At the r²SCAN level, indium manganite in #194 (remark: the magnetic order is undecided) shows a largest atomic magnetic moment of 3.13 μ_B and a net magnetization of 0.00 T. Measurements on MnInO3 (P63cm) find an ordered moment of 3.25 μB (for Mn, at 1.5 K, by neutron diffraction, on a powder).